crystal & symmetry & case & lab value & functional & remark & result \\
\hline
YTeF & P6$_3$/mmc & - & - & HSE06 hybrid DFT & - & unit-cell parameter a 4.157 Å; lattice parameter c 19.63 Å; volumetric mass density 5.325 g/cm³; average nearest-neighbor distance 2.708 Å; shortest bond length from Y to its first coordination sphere 2.400 Å; longest Y bond length in the first coordination shell 3.015 Å \\
NpGa$_3$ & P4/mmm & uniaxial [110] strain of +0.75% & unstrained NpGa3 (Pm-3m): ordered moment 1.5 μB (for Np, Mössbauer spectroscopy) & GGA-PBEsol & not the ground state & N(E) within ~0.4 eV of E$_F$ 1.718 states/eV per atom; maximum local spin moment 3.324 μB; E$_{strain}$ 0.433 meV per atom; axial stress under uniaxial loading (tensile positive) 1.059 GPa \\
Ga$_5$N$_2$PSb$_2$ & R3m & pressurized to 2.5 GPa & - & r2SCAN meta-GGA & - & unit-cell parameter a 3.734 Å; lattice parameter c 47.28 Å; volumetric mass density 5.681 g/cm³; average nearest-neighbor distance 2.183 Å; shortest bond length from P to its first coordination sphere 2.307 Å; longest P bond length in the first coordination shell 2.310 Å \\
PbHg$_3$S$_2$Se$_2$ & Fmm2 & - & - & HLE16 & - & effective mass of electrons 0.64 m₀ \\
BaAu$_2$Al$_2$ & I4/mmm & pressurized to 0.5 GPa & - & optB86b-vdW & - & N(E) within ~0.2 eV of E$_F$ 0.680 states/eV per atom; enthalpy relative to the P4/nmm phase 64.02 meV per atom \\
Mg2SnCdSe4 & C2/m & - & - & MS1 & - & theoretical minimum direct energy gap 1.825 eV \\
SnZnSeTe & R3m & - & - & HSE06 hybrid DFT & - & theoretical band gap E$_g$ 0.56 eV \\
UNi2Ge2 & I4/mmm & - & - & HSE06 hybrid DFT & not the ground state & net magnetization 0.41 μ_B/atom \\
krypton & P6$_3$/mmc & - & Kr (fcc, Fm-3m): bulk modulus 3.5 GPa & rVV10 & - & K$_0$ 6 GPa \\
thiourea (CH$_4$N$_2$S) & Pnma & - & - & DFT-LDA & - & effective mass of electrons 1.37 m₀ \\
Ni$_5$Cu$_7$ & P3m1 & - & - & MACE-MPA-0 (machine-learned potential) & - & G$_{Hill}$ 61.10 GPa; Young's modulus E in the Hill approximation 162.0 GPa; elastic constant C$_{11}$ 250.2 GPa; elastic constant C$_{12}$ 134.8 GPa; elastic constant C$_{13}$ 84.46 GPa; elastic constant C$_{33}$ 284.2 GPa \\
C$_{23}$H$_{11}$F$_5$O$_2$S$_2$ & P$\bar{1}$ & pressurized to 0.5 GPa & - & r2SCAN+D3(BJ) & - & theoretical minimum direct energy gap 1.771 eV \\